Simulation summary

FeCo6Pt in P4/mmm, -0.75% biaxial strain in the (110) plane | PET-OMat-S (machine-learned potential) | mean atomic volume: 11.5 A^3/atom
fluorite-type Al2Cu in Fm-3m, no. 225, (001) plane strained biaxially by -2% | r2SCAN | mean atomic volume: 15.3 A^3/atom; vs measured: unstrained Al2Cu (I4/mcm): volume 14.96 Å³/atom (diffraction)